Calculated properties

## CO2-III (Cmce), +1.2% uniaxial strain along [100]
PET-OMAD-S+D3(BJ) (machine-learned potential) results
V/N: 15 Å^3/atom
observed: unstrained CO2 (Pa-3): volume = 14.82 Å³/atom (150 K, diffraction)

## InAl$_3$NAs$_3$ (No. 156)
DFT (r2SCAN) results
V/N: 21 Å^3/atom

## Lu$_2$Ge$_2$O$_5$ (No. 164)
rev-vdW-DF2 results
V/N: 14 Å^3/atom

## KNbS$_3$ (No. 38)
DFT (r2SCAN) results
remark: doubtful: it relaxed to a cell whose proportions differ from the given one's by over 8%
V/N: 25 Å^3/atom

## CCl$_2$Se$_4$ (No. 33)
vdW-DF3-opt2 results
remark: doubtful: it relaxed to a cell whose proportions differ from the given one's by over 8%
V/N: 25 Å^3/atom

## CaCoNiGe2 (P42/mmc)
DFT (r2SCAN) results
V/N: 16 Å^3/atom

## Ni$_3$Cu$_2$Zn$_3$ (No. 71), +1.5% biaxial strain parallel to (001)
DFT (PBEsol) results
V/N: 12 Å^3/atom

## Sc3Al (Pm-3m)
DFT (PBEsol) results
V/N: 21 Å^3/atom

## ordered Ta$_{0.5}$Nb$_{0.5}$C (No. 12)
DFT (r2SCAN) results
V/N: 11 Å^3/atom

## MgAg$_2$SnS$_4$ (No. 111)
DFT (PBEsol) results
V/N: 23 Å^3/atom

## Ag3POSe3 (Cm)
DFT (r2SCAN) results
V/N: 23 Å^3/atom

## AlTa4W5 (P4/mmm)
DFT (r2SCAN) results
V/N: 17 Å^3/atom

## In3GaN4 (R-3m), at 7.5 GPa
DFT (PBEsol) results
V/N: 11 Å^3/atom

## In$_4$Ga$_2$AlAs$_7$ (No. 5), +1.6% biaxial strain parallel to (001)
DFT (r2SCAN) results
V/N: 26 Å^3/atom

## CsNa2P (Fm-3m)
DFT (PBEsol) results
V/N: 27 Å^3/atom

## CH$_7$N$_7$O$_4$ (No. 7), +1.5% biaxial strain parallel to (001)
PET-OMat-S+D3(BJ) (machine-learned potential) results
V/N: 9 Å^3/atom
observed: unstrained CH7N7O4 (Pc): volume = 9.59 Å³/atom (293 K, diffraction)

## In (I4/mmm), +2% uniaxial strain along [001]
DFT (r2SCAN) results
V/N: 27 Å^3/atom
observed: unstrained In (I4/mmm): volume = 26.02 Å³/atom (diffraction)

## Cs$_2$LiMnCl$_6$ (No. 225)
DFT (PBEsol) results
V/N: 25 Å^3/atom

## Hf$_3$NbCN$_3$ (No. 38), -1.5% biaxial strain parallel to (001)
hybrid DFT (HSE06) results
V/N: 11 Å^3/atom

## C$_6$H$_6$N$_4$O$_2$ (No. 2), +1% biaxial strain parallel to (100)
r2SCAN+D3(BJ) results
V/N: 9 Å^3/atom
observed: unstrained C6H6N4O2 (P-1): volume = 9.31 Å³/atom (153 K, diffraction)

## α-Al$_4$SiC$_4$, -1% biaxial strain parallel to (0001)
DFT (PBEsol) results
V/N: 11 Å^3/atom
observed: unstrained Al4SiC4 (P63mc): volume = 11.20 Å³/atom (298 K, diffraction)

## B1 cadmium(II) oxide, +2% biaxial strain parallel to (001)
PET-MAD-S 1.6 (machine-learned potential) results
V/N: 13 Å^3/atom
observed: unstrained CdO (Fm-3m): volume = 12.95 Å³/atom (diffraction)

## Fe$_2$NiB (No. 82), ε_[100] = +4.5%, uniaxial
DFT (PBEsol) results
V/N: 9 Å^3/atom

## Mg$_8$Cu$_5$AuGe$_2$ (No. 12), at p = 8 GPa
SevenNet-0 (machine-learned potential) results
remark: doubtful: it relaxed to a cell whose proportions differ from the given one's by over 8%
V/N: 15 Å^3/atom